formula	space group	case	method	remark	result	experiment
Cu₃In₂ScO₆	P-3m1	-	PBEsol+U	-	C13 100.1 GPa; C33 339.2 GPa; C44 13.03 GPa; ν (Hill average) 0.379; aggregate compressional wave velocity VP 5.574 km s⁻¹; transverse elastic wave velocity in the polycrystal 2.459 km s⁻¹	-
Mg₂PCl	R3m	-	rev-vdW-DF2	-	volume per atom 26.2 Å3/atom	-
divanadium pentoxide (V₂O₅)	P-1	-	LDA+U	doubtful: it includes the strain energy of another functional's geometry	energy per atom referenced to the Pmmn structure 41.96 meV per atom	-
ordered Hf₀.₄Zr₀.₆O₂	R-3m	at 6 GPa	TPSS	-	volume per atom 10.7 Å3/atom	-
Ga4NAs3	Cmmm	at 12 GPa	DFT-PBE	-	distance from Ga to its farthest first-shell neighbor 2.724 Å; volumetric change -11.64 %	-
B₂Te₅	I4/m	-	RPBE	without LO-TO splitting	top zone-centre optical mode 617 cm^-1	-
MgSn₂O₃	-	ultrathin sheet	MACE-MPA-0 (machine-learned potential)	-	formation energy from the elements -1.69 eV per atom	-
Ge₂N₂O	Imm2	-3% uniaxial strain along [010]	DFT-PBE	-	volume per atom 14.0 Å3/atom	unstrained Ge2N2O (Cmc21): volume = 13.68 Å³/atom (diffraction)